DFT results

Q: What does r2SCAN meta-GGA give for marcasite FeS2 (under an applied pressure of 2 GPa)?
A: The unit-cell edge length a is 4.410 angstrom, the cell parameter along the b axis is 5.380 angstrom, the c-axis length is 3.365 angstrom, the ρ is 4.990 g/cm^3, the average distance from each atom to its closest neighbor is 2.204 angstrom and the shortest S–neighbor distance in the first coordination shell is 2.197 angstrom.
In the lab, FeS2 (marcasite, Pnnm) shows a = 4.447, b = 5.429, c = 3.385 Å (single crystal, 160 K, Pnnm setting, single-crystal X-ray diffraction, on the paper's own axes). In the lab, FeS2 (marcasite, Pnnm) at ambient pressure shows a density of 4.9 g/cm³ (specific gravity).

Task: estimate the r2SCAN meta-GGA result for In5Ga3P8 [R3m].
Answer: unit-cell edge length a 4.055 angstrom, c-axis length 79.81 angstrom, ρ 4.519 g/cm^3 and average distance from each atom to its closest neighbor 2.450 angstrom

Task: estimate the HSE06 hybrid DFT result for Rb2AuCl [Cmcm] (+2.4% axial strain in the [010] direction).
Answer: unit-cell edge length a 4.761 angstrom, cell parameter along the b axis 26.95 angstrom, c-axis length 4.806 angstrom, ρ 4.345 g/cm^3, average distance from each atom to its closest neighbor 3.243 angstrom and shortest Au–neighbor distance in the first coordination shell 2.997 angstrom

Q: What does r2SCAN meta-GGA give for MgHf2Ti [P4/mmm]?
A: The unit-cell edge length a is 3.011 angstrom, the c-axis length is 9.272 angstrom, the ρ is 8.475 g/cm^3 and the average distance from each atom to its closest neighbor is 2.983 angstrom.

Task: estimate the r2SCAN meta-GGA result for BeZnSn2As4 [I-42m].
Answer: unit-cell edge length a 5.781 angstrom, c-axis length 11.36 angstrom, ρ 5.349 g/cm^3 and average distance from each atom to its closest neighbor 2.388 angstrom

Task: estimate the r2SCAN meta-GGA result for SrNiSeO6 [P312] (under an applied pressure of 4 GPa).
Answer: unit-cell edge length a 4.804 angstrom, c-axis length 5.347 angstrom, ρ 4.992 g/cm^3, average distance from each atom to its closest neighbor 1.870 angstrom, shortest Ni–neighbor distance in the first coordination shell 1.849 angstrom and maximum first-shell bond length around nickel 1.849 angstrom

Task: estimate the r2SCAN meta-GGA result for Zn4InGaO7 [P6_3/mmc] ((0001)-plane biaxial strain: -2.4%).
Answer: unit-cell edge length a 3.200 angstrom, c-axis length 33.52 angstrom, ρ 6.233 g/cm^3, average distance from each atom to its closest neighbor 1.960 angstrom, shortest Zn–neighbor distance in the first coordination shell 1.958 angstrom and maximum first-shell bond length around zinc 1.967 angstrom
Experimentally, unstrained Zn4InGaO7 (P63/mmc) has a = 3.285, c = 32.906 Å (single crystal, single-crystal XRD).

Q: What does r2SCAN+rVV10 give for 2H-MoTe2 [P63/mmc] (-1% biaxial strain in the (0001) plane)?
A: The unit-cell edge length a is 3.511 angstrom, the c-axis length is 14.28 angstrom, the ρ is 7.651 g/cm^3, the average distance from each atom to its closest neighbor is 2.717 angstrom, the shortest Te–neighbor distance in the first coordination shell is 2.717 angstrom and the maximum first-shell bond length around tellurium is 2.717 angstrom.
Experiment gives unstrained MoTe2 (2H, P63/mmc) a = 3.517 Å. Experiment gives unstrained MoTe2 (hexagonal, P63/mmc) a density of 7.7 g/cm³ (298 K).